First-principles data

We ran HSE on chalcopyrite AgGaSe2 in I-42d and found that its theoretical minimum direct energy gap is 1.40 eV. Experimentally, it has a band gap of 1.8 eV (chalcopyrite, 298 K). We ran r²SCAN on Ho3GaS6 in No. 36 (remark: 4f levels left out) and found that its theoretical minimum direct energy gap is 2.52 eV. In experiments on it, the band gap is 3.03 eV (powder, optical absorption edge). We ran r²SCAN on Zr3GaO in No. 63 and found that its minimum eigenvalue of the electron-phonon resistivity tensor ρ_e-ph at 300 K is 21.83 μΩ·cm. We ran G0W0 from r²SCAN (with r²SCAN's spin-orbit coupling added) on AcAlO3 in Pm-3m and found that its theoretical minimum direct gap minus fundamental gap from G0W0 with spin-orbit coupling is 0.00 eV. We ran TASK on rock-salt MgS in No. 225 and found that its theoretical direct–fundamental bandgap difference (TASK) is 1.41 eV. When Hf2O(AsO4)2 in No. 12 (temperature: 300, mass of: Hf, mass: 47.9) is calculated with Boltzmann equation in the hybrid HSE06, with Hf's mass set to 47.9, the average κ_L at 300 K (HSE06 BTE, one element's mass modified) is 5.51 W/(m·K), the κ_L along the highest-κ_L direction with one element's mass modified (BTE, HSE06, 300 K) is 7.92 W/(m·K), the lowest directional κ_L at 300 K from the HSE06 phonon Boltzmann transport equation with one element's mass modified is 3.79 W/(m·K), the lattice thermal conductivity anisotropy ratio κ_max/κ_min at 300 K (BTE, HSE06, one element's mass changed) is 2.09, the average isotopically pure lattice thermal conductivity at 300 K (BTE, HSE06, atomic mass of one element changed) is 5.51 W/(m·K) and the mean frequency-normalised phonon broadening at 300 K from HSE06 Boltzmann transport with one element's atomic mass artificially changed is 2.19 %. When the CsTe4 (001) surface in No. 14 is calculated with r²SCAN, the surface energy per unit area is 0.13 J/m2. When CaLa2PtO6 in No. 14 is calculated with r²SCAN, the formation energy from the elements is -2.78 eV/atom. When Ti3SiN2 in No. 194 is calculated with GGA-PBEsol, the magnetic moment per atom is 0.00 μB/atom. When CuAuS in No. 63 is calculated with HSE, the theoretical bandgap energy is 1.60 eV. We ran r²SCAN on vacancy-ordered double perovskite Rb2SnCl6 in No. 225 and found that its shear elastic modulus is 8 GPa and its Young's modulus is 20 GPa. When Be2SnGeAs4 in No. 82 is calculated with HSE, the theoretical bandgap energy is 1.31 eV. When PtCuGa4 in No. 123 is calculated with r²SCAN, the spin polarization P of the electric current (P < 0 for minority spin) is 0.00 %, the minimum plasma energy ħω_p over all directions is 7.23 eV, the highest Drude plasma frequency along any direction is 7.75 eV, the ρ_0λ is 9.5 10⁻¹⁶ Ω m², the ρ_0λ along the optimal transport axis is 9.1 10⁻¹⁶ Ω m² and the resistivity scaling figure of merit ρ_0 × λ (worst axis) is 10.5 10⁻¹⁶ Ω m². We ran r²SCAN on Heusler Ni2MnGe in No. 225 and found that its width of the spectral range with hyperbolic behavior is 0.00 eV, its CIELAB chroma is 10, its CIE 1976 lightness (L*) is 73.4, its redness (a*) is -5, its colour coordinate b* is 9 and its lowest principal plasma energy is 6.13 eV. We ran r²SCAN on Y5Sn4 in No. 64 and found that its minimum eigenvalue of the electron-phonon resistivity tensor ρ_e-ph at 300 K is 43.27 μΩ·cm. When TiMo5 in C2/m is calculated with r²SCAN+D4, the width of the spectral range with hyperbolic behavior is 0.00 eV, the CIELAB chroma is 1, the CIE 1976 lightness (L*) is 81, the redness (a*) is 0.00, the colour coordinate b* is -1 and the lowest principal plasma energy is 6.12 eV. We ran r²SCAN on Li2Mg3Si2 in No. 160 and found that its BTE-calculated LTC along the a axis at 300 K using r2SCAN is 3.28 W/(m·K), its lattice thermal cond. κ_latt ∥ b (T = 300 K, r2SCAN, Boltzmann eq.) is 3.28 W/(m·K), its c-axis lattice thermal conductivity at 300 K from the Boltzmann transport equation with r2SCAN is 3.58 W/(m·K), its mean free path above which phonons carry half of the heat at 300 K (Boltzmann transport, r²SCAN) is 25.9 nm, its average LTC at 300 K excluding isotope scattering, from r2SCAN Boltzmann transport calculations is 3.42 W/(m·K) and its 4-phonon to total scattering rate ratio for heat-carrying modes (phonon BTE, r2SCAN, 300 K) is 8.0 %. We ran r²SCAN on the Ba4Ag3Mn2O4Se4 (001) surface in No. 72 and found that its surface energy per unit area is 0.57 J/m2. When Ba2TeO5 in No. 62 is calculated with r²SCAN+rVV10, the theoretical bandgap energy is 2.69 eV. When Sm3MgMn4Si4 in No. 99 is calculated with r²SCAN, the bulk modulus is 76 GPa. We ran r²SCAN on the (101) surface of Ca4Cd3Pb in I4/mmm and found that its surface energy per unit area is 0.73 J/m2. We ran Boltzmann equation in r²SCAN+rVV10 on SnSi2Te6 in No. 15 and found that its off-diagonal share of the lattice thermal conductivity at 300 K from r2SCAN Boltzmann transport is 11.84 %, its max/min LTC anisotropy at 300 K (DFT-r2SCAN + BTE) is 1.33, its 300 K lattice thermal conductivity (LTC) in the lowest-κ direction from r2SCAN Boltzmann transport calculations is 0.65 W/(m·K), its average phonon broadening relative to mode frequency at 300 K from the BTE with the r2SCAN functional is 2.04 % and its r2SCAN BTE lattice thermal conductivity at 300 K, averaged over x, y and z is 0.77 W/(m·K). When LaPd6Sn4 in No. 187 is calculated with r²SCAN, the formation energy from the elements is -0.67 eV/atom. We ran r²SCAN+rVV10, for the best-conducting or the mean polarisation on ScHf2N3 in No. 164 and found that its lowest plasmon energy for the most conductive or the average polarisation is 2.81 eV. We ran Ziman's formula (on r²SCAN's electron-phonon coupling, with PBEsol's spin-orbit correction) on NiAs-type ScTe and found that its phonon-limited temperature coefficient of resistivity α (300 K) is 0.359 % per K. When Na8SnO6 in No. 185 is calculated with r²SCAN, the BTE-calculated LTC along the a axis at 300 K using r2SCAN is 3.16 W/(m·K), the lattice thermal cond. κ_latt ∥ b (T = 300 K, r2SCAN, Boltzmann eq.) is 3.16 W/(m·K), the c-axis lattice thermal conductivity at 300 K from the Boltzmann transport equation with r2SCAN is 3.11 W/(m·K), the mean free path above which phonons carry half of the heat at 300 K (Boltzmann transport, r²SCAN) is 35.6 nm, the average LTC at 300 K excluding isotope scattering, from r2SCAN Boltzmann transport calculations is 3.17 W/(m·K) and the 4-phonon to total scattering rate ratio for heat-carrying modes (phonon BTE, r2SCAN, 300 K) is 6.3 %. When cubic ZnTe is calculated with PBE0, the formation energy from the elements is -0.63 eV/atom. Measurements on it find a formation enthalpy of -0.609 eV/atom (298 K). When CaVO2 in R-3m is calculated with r²SCAN+U with independent particles and r²SCAN+U's gap, at long wavelengths, the independent-particle birefringence Δn in the long-wavelength limit is 0.098 and the static refractive index in the independent-particle approximation is 2.22. When ZnHfO3 in No. 167 is calculated with PBE0, the theoretical minimum direct energy gap is 5.97 eV, the theoretical fundamental gap including spin–orbit effects is 5.93 eV, the mass density is 8.18 g/cm3 and the ΔE vs. competing phases is 80 meV atom⁻¹. When SrInBi in No. 62 is calculated with r²SCAN+rVV10, the atomic volume is 34.7 A^3/atom. We ran the Bethe-Salpeter equation (on r²SCAN's bands) on HfGe2O6 in No. 162 (gap: G0W0) and found that its Bethe-Salpeter binding energy E_b of the first singlet exciton is 0.770 eV, its energy of the first bright exciton relative to the lowest singlet exciton is 64 meV, its energy spacing from the lowest singlet exciton (S_1) to the first nondark one is 64 meV, its total oscillator strength of the first bright excitonic transition is 0.39 per nm³, its f_osc (first bright exciton, optimal polarization) is 0.6 per nm³ and its E(S_1) − E(T_1) is 18.5 meV. When hexagonal elpasolite Cs2NaGaF6 is calculated with r²SCAN, the bulk modulus is 40 GPa.